Computed values

When CoNi2B3 (Cmcm) is calculated with PET-OMat-S (machine-learned potential) (remark: without LO-TO splitting), the highest zone-center phonon frequency is 755 cm⁻¹.
When wurtzite HgTe (P63mc) (+1.2% biaxial strain in the (11-20) plane) is calculated with PBE (remark: without LO-TO splitting), the highest zone-center phonon frequency is 120 cm⁻¹. Experiment gives HgTe (zinc blende, F-43m) a highest zone-centre phonon of 116 cm⁻¹ (film, 1.5 K, resonant Raman scattering).
When ZrS₃ (#11) (+2% (001) biaxial strain) is calculated with MACE-MPA-0+D3(BJ) (machine-learned potential) (remark: without LO-TO splitting), the highest zone-center phonon frequency is 491 cm⁻¹. Experiment gives unstrained ZrS3 (monoclinic ZrS3 type, P21/m) a highest zone-centre phonon of 527 cm⁻¹ (Raman spectroscopy).
We ran CHGNet 0.3.0 (machine-learned potential) on hexagonal close-packed Pd (sheared by +2.25% between the [11̄00] and [0001] axes) (remark: without LO-TO splitting) and found that its highest zone-center phonon frequency is 173 cm⁻¹.
We ran SevenNet-l3i5 (machine-learned potential) on Ta₂YLuO₈ (#5) (remark: without LO-TO splitting) and found that its highest zone-center phonon frequency is 794 cm⁻¹.
We ran PET-OMat-S (machine-learned potential) on GeSi₂P₄ (#11) (remark: without LO-TO splitting) and found that its highest zone-center phonon frequency is 508 cm⁻¹.
We ran PBE on ScPb2TaO6 (Amm2) (+2% biaxial strain in the (001) plane, other dimensions held) (remark: without LO-TO splitting) and found that its highest zone-center phonon frequency is 676 cm⁻¹. Measurements on unstrained ScPb2TaO6 (Fm-3m) find a highest zone-centre phonon of 830 cm⁻¹ (Raman scattering).
When NbTaHfSi₃ (#107) is calculated with SevenNet-l3i5 (machine-learned potential) (remark: without LO-TO splitting), the highest zone-center phonon frequency is 424 cm⁻¹.